DFT results

With HSE06@PBE, we obtain for ordered Ba0.5Ca0.5ZrO3 (Imm2) (+4.5% shear strain between [001] and [010]) a calculated electronic band gap of 5.54 eV.

Calculations on HfS3 (P2_1/m) (-2% uniaxial strain along [001]) with HSE06@PBE yield a calculated electronic band gap of 2.00 eV. Experimentally, unstrained HfS3 (P21/m) has a band gap of 1.95 eV.

Calculations on cinnabar-type HgSe (P3221) (+2.25% biaxial strain in the (0001) plane) with GW (G0W0@PBE) yield a calculated electronic band gap of 1.25 eV. In experiments on unstrained HgSe (F-43m), the band gap is 0.0 eV (zero-gap material).

Calculations on YNaC2O6 (C2) with HSE06@PBE yield a calculated electronic band gap of 6.81 eV.

With DFT (PBE), we obtain for TaPb2ScS6 (Fm-3m) a calculated electronic band gap of 0.18 eV.

Calculations on CoHfBe2 (Fm-3m) with DFT-LDA yield a calculated electronic band gap of 0.00 eV.

With PBE+D3, we obtain for ordered Sn0.5Ge0.25Si0.25 (P-4m2) (+0.5% biaxial strain in the (001) plane) a calculated electronic band gap of 0.00 eV.

Calculations on chalcopyrite InLiSe2 with DFT (PBE) yield a calculated electronic band gap of 1.58 eV. As measured, InLiSe2 (Pna21) has a band gap of 2.8 eV (295 K, optical absorption).

With HSE06@PBE, we obtain for ordered Cd0.5Zn0.5Cl2 (C2/m) (+4.5% shear strain between [010] and [001]) a calculated electronic band gap of 4.96 eV.

With HSE06 hybrid DFT, we obtain for TiSiO4 (P2) (-1.2% uniaxial strain along [010]) a calculated electronic band gap of 5.31 eV.

With GW (G0W0@LDA), we obtain for zinc blende ScN (F-43m) a calculated electronic band gap of 3.57 eV. As measured, ScN (Fm-3m) has a band gap of 0.9 eV.

Calculations on Nb2CN (C2/m) (+4.5% uniaxial strain along [100]) with DFT (PBE) yield a calculated electronic band gap of 0.00 eV.

Calculations on h-BN (P6_3/mmc) (+0.75% biaxial strain in the (0001) plane) with GFN1-xTB (tight binding) yield a calculated electronic band gap of 3.28 eV. Measurements on unstrained BN (hexagonal, P63/mmc) find a band gap of 5.97 eV (single crystal).

Calculations on Ti2CaPbO6 (P4/mmm) with HSE06 hybrid DFT yield a calculated electronic band gap of 2.72 eV.

With vdW-DF-C09, we obtain for Al4Au3Ag3La2 (Amm2) (on the lattice of La2Ag3Cu3Al4) a calculated electronic band gap of 0.00 eV.

With DFT (PBEsol), we obtain for Bi-IV (Cmce) (+1% biaxial strain in the (100) plane, other dimensions held) a calculated electronic band gap of 0.00 eV. Measurements on Bi (phase not stated) find a band gap of 0.8 eV (monolayer, planar honeycomb bonded to SiC(0001), topologically nontrivial gap).

With r2SCAN meta-GGA, we obtain for cubic zinc blende AlN (on the lattice of GaN) a calculated electronic band gap of 3.85 eV. As measured, unstrained AlN (zincblende, F-43m) has a band gap of 5.34 eV.

With DFT (PBEsol), we obtain for hexagonal close-packed Tc (-1.2% uniaxial strain along [1-100]) a calculated electronic band gap of 0.00 eV. Experimentally, unstrained Tc (P63/mmc) has a band gap of 0 eV (a metal, no gap).

Calculations on ordered In0.5Al0.5As0.25Sb0.75 (Pmm2) with PBE+D3(BJ) yield a calculated electronic band gap of 0.28 eV.

Calculations on CsH2AsO4 (P21/m) with mBJ yield a calculated electronic band gap of 6.30 eV.

Calculations on PbZnSSe (P3m1) (-3% uniaxial strain along [0001]) with HSE06@PBE yield a calculated electronic band gap of 0.58 eV.

Calculations on a 2D sheet of ZrSe2 with DFT (PBEsol) yield a calculated electronic band gap of 0.71 eV.

Calculations on hexagonal PbPt with LAK yield a calculated electronic band gap of 0.00 eV.

Calculations on Lu4In4AlGaN10 (Pm) (on the lattice of Sc4In4AlGaN10) with HSEsol yield a calculated electronic band gap of 2.94 eV.

Calculations on calcite-type VBO3 with r2SCAN meta-GGA yield a calculated electronic band gap of 0.35 eV.

With DFT (PBE), we obtain for ScGaAl4N6 (Cm) a calculated electronic band gap of 3.61 eV.

With rev-vdW-DF2, we obtain for rutile-type WO2 (on the lattice of IrO2) a calculated electronic band gap of 0.00 eV.

With rSCAN, we obtain for a sheet of LuTaS2Se2 (+1% biaxial strain in its plane) (remark: doubtful: so small a gap may close between the k-points) a calculated electronic band gap of 0.04 eV.

Calculations on Ta2Nb (P-3m1) with DFT-LDA yield a calculated electronic band gap of 0.00 eV.

With r2SCAN meta-GGA, we obtain for rutile TiO2 (+3.6% biaxial strain in the (001) plane, other dimensions held) a calculated electronic band gap of 2.25 eV. Experimentally, unstrained TiO2 (rutile, P42/mnm) has a band gap of 3.0 eV (direct).

Calculations on KO3Cl (Pnma) with HSE06@PBE (remark: doubtful: the step to a band edge, which was taken from another method's bands, may not hold here) yield a calculated electronic band gap of 7.43 eV. Experiment gives KO3Cl (P21/m) a band gap of 8.0 eV (reflection and photoemission yield spectra).

Calculations on NbVTaCN2 (Amm2) (+3% biaxial strain in the (010) plane) with r2SCAN meta-GGA yield a calculated electronic band gap of 0.00 eV.